DFT results

Calculations on Nb2Zr2N3 in I4/mmm, No. 139 ([110] axis strained uniaxially by +1.2%) with AM05 yield a mean density of states in a window of roughly ±0.2 eV centred on E_F of 0.464 states/eV per atom, an energy difference ΔE with respect to the unstrained lattice of 1.844 meV/atom and a σ (uniaxial, tension positive) of 3.808 GPa.

Calculations on A15 Zr3Sn with WC yield an atomic volume of 22 Å3/atom. In experiments on Zr3Sn (Pm-3n), the volume is 22.31 Å³/atom (diffraction).

With BLYP, we obtain for HfWO4 in Cmmm, No. 65 (-1.5% biaxial strain in (001), no Poisson relaxation) a mean density of states in a window of roughly ±0.2 eV centred on E_F of 0.799 states/eV per atom, an energy difference ΔE with respect to the unstrained lattice of 9.477 meV/atom and an average in-plane stress (σ_xx + σ_yy)/2 (tensile > 0) of -7.789 GPa.

Calculations on Sr2CuCrF10 in P-1, No. 2 with PBE+U yield a calculated gap between occupied and unoccupied bands at the sampled k-points (may overestimate the band gap, reported as 0 below 0.1 eV) of 0.00 eV.

With PET-OMAD-S (machine-learned potential), we obtain for Ge3Si in P-6m2, No. 187 ([0001] axis strained uniaxially by +2%) (remark: without LO-TO splitting) a highest phonon wavenumber at q = 0 (without LO–TO splitting) of 427 1/cm.

Calculations on YSc2N3 in Cmcm, No. 63 ([010] axis strained uniaxially by -0.75%) with GGA-PBE yield a hole effective mass m_h* harmonically averaged over directions of 0.350 m_0, an energy difference ΔE with respect to the unstrained lattice of 0.200 meV/atom and a σ (uniaxial, tension positive) of -0.582 GPa.

Calculations on MnFe2Ni9 in P-3m1, No. 164 (+4.5% equibiaxial strain in (0001)) with PET-OMat-S (machine-learned potential) yield an atomic volume of 12 Å3/atom.

Calculations on Sn3HfO8 in Cmmm, No. 65 (keeping the Sn3GeO8 lattice) with SevenNet-0 (machine-learned potential) yield a lowest zone-centre optic mode frequency (negative when imaginary) of 48.61 1/cm.

Calculations on HgS2 in Pa-3, No. 205 with PET-MAD-S 1.6 (machine-learned potential) yield a lowest zone-centre optic mode frequency (negative when imaginary) of 14.38 1/cm.

With r²SCAN, we obtain for GaAlAs2 in P3m1, No. 156 an elastic stiffness constant C33 of 163.3 GPa, an elastic stiffness constant C44 of 36.71 GPa, a ν (Hill average) of 0.246, a Vickers hardness (empirical model) of 6.825 GPa, a longitudinal sound speed in the polycrystalline material of 5.474 km/s and a shear sound speed (polycrystalline) of 3.175 km/s.

Calculations on LaCeNiO4 in I4mm, No. 107 with GGA-PBE (remark: doubtful) yield a magnetization M of 0.0 μ_B/atom.

With PBE+U, we obtain for KFeMo2O8 in P-3m1, No. 164 a lattice constant a of 5.748 angstrom and a lattice constant c of 7.326 angstrom.

Calculations on S in Pm-3m with HSE06+D3(BJ) yield a calculated VBM–CBM gap of 0.0 eV. Measurements on S (Fddd) find a band gap of 2.65 eV (298 K).

Calculations on PtNiCu2Al4 in Pmmm, No. 47 with GGA-PBE (remark: doubtful: it includes the strain energy of another functional's geometry) yield a ΔH_f of -0.5 eV atom⁻¹.

With r²SCAN, we obtain for TaSnSe4 in P2/m, No. 10 (+4.5% [001] uniaxial strain, lateral dimensions fixed) (remark: doubtful: it includes the strain energy of another functional's geometry) an energy difference ΔE with respect to the unstrained lattice of 7.238 meV/atom.

Calculations on KInP2S7 in C2 (-1.5% biaxial strain in the (010) plane) with MACE-MPA-0 (machine-learned potential) yield an atomic volume of 26 Å3/atom. Measurements on unstrained KInP2S7 (C2) find a volume of 24.74 Å³/atom (diffraction).

Calculations on NiAs-type PtSn in P63/mmc with LDA yield a ΔH_f of -0.5 eV atom⁻¹. Experiment gives PtSn (P63/mmc) a formation enthalpy of -117 kJ/mol (give or take 0.022, at 298 K, by direct calorimetry).

With GGA-PBEsol, we obtain for L21 AuAgZn2 (+0.8% equibiaxial strain in (001)) a density of 11.94 g cm⁻³, a mean nearest-neighbour distance of 2.700 angstrom, a d_min(Au–first shell) of 2.700 angstrom, a first-shell Au bond distance (max.) of 2.700 angstrom and an out-of-plane strain normal to (001) of -1.847 %.

With PBE+D3(BJ)-ATM, we obtain for BaSrHf2O6 in P4/mmm, No. 123 (remark: doubtful) a hole effective mass m_h* harmonically averaged over directions of 1.304 m_0.

Calculations on Cu2CdSiO4 in P-3m1, No. 164 with LDA+U yield a calculated VBM–CBM gap of 0.0 eV.

With GFN1-xTB (tight binding), we obtain for ZrSi5N8 in I-4, No. 82 (remark: without LO-TO splitting) a highest phonon wavenumber at q = 0 (without LO–TO splitting) of 839 1/cm.

Calculations on PbSrZr2O6 in Amm2, No. 38 with RPBE (remark: doubtful: it includes the strain energy of another functional's geometry) yield a ΔH_f of -2.7 eV atom⁻¹.

Calculations on double perovskite Sr2ZnMoO6 in I4/m, No. 87 with r²SCAN yield a ΔH_f of -2.6 eV atom⁻¹.

With GGA-PBEsol, we obtain for Au3CuSi4 in P2/m, No. 10 (remark: doubtful) a lattice constant a of 5.320 angstrom.

With GGA-PBE, we obtain for W2CuAl5 in P4/mmm, No. 123 a mean density of states in a window of roughly ±0.2 eV centred on E_F of 0.123 states/eV per atom.

Calculations on dilithium sulfide (Li2S) in Fm-3m, No. 225 (keeping the Li2Se lattice) with GGA-PBE (remark: without LO-TO splitting) yield a highest phonon wavenumber at q = 0 (without LO–TO splitting) of 310 1/cm. As measured, unstrained Li2S (Fm-3m) has a highest zone-centre phonon of 373 cm⁻¹ (powder, Raman spectroscopy).

With GW (G0W0@PBE), we obtain for Sn2SSe in Pmn21 (at 4 GPa) a calculated VBM–CBM gap of 0.7 eV.

Calculations on NaSr2MnAs3 in Cm with GGA-PBE yield a magnetization M of 0.1 μ_B/atom.

Calculations on cubic perovskite PbSnO3 in Pm-3m (+2% uniaxial strain along [001], other dimensions held) with CHGNet 0.3.0 (machine-learned potential) yield an energy difference ΔE with respect to the unstrained lattice of 3.921 meV/atom and a σ (uniaxial, tension positive) of 4.506 GPa.

Calculations on NiPtCd2Al8 in P2/m, No. 10 with GGA-PBEsol yield a d_min(Pt–first shell) of 2.459 angstrom and a first-shell Pt bond distance (max.) of 2.590 angstrom.

Calculations on rammelsbergite (nickel diarsenide) in Pnnm, No. 58 with LDA (VWN) (remark: doubtful: it includes the strain energy of another functional's geometry) yield a relative total energy (C2/c phase taken as zero) of -146.1 meV/atom.

Calculations on BaSrH4 in P4/mmm with GGA-PBEsol yield an atomic volume of 18 Å3/atom.